Compound, Symmetry, Case, experiment, Functional, Result
Sc2TiBiO6, R3, -, -, PBEsol, largest single-site spin moment (m_max) 0.295 μ_B
MgMnF4, Cmmm, +2% uniaxial strain along [010], -, RPBE, largest single-site spin moment (m_max) 4.676 μ_B; total energy per atom referenced to zero strain 2.335 meV atom⁻¹; uniaxial stress σ (positive in tension) 2.743 GPa
Cu2V2O7, C2/m, +2.25% shear strain between [100] and [010], "unstrained Cu2V2O7 (Fdd2): ordered moment = 0.93 μB (for Cu, neutron diffraction)", PBE+U, largest single-site spin moment (m_max) 0.660 μ_B
MnMoS3, P2_1/m, on the lattice of TiMoS3, -, HSE06, largest single-site spin moment (m_max) 3.923 μ_B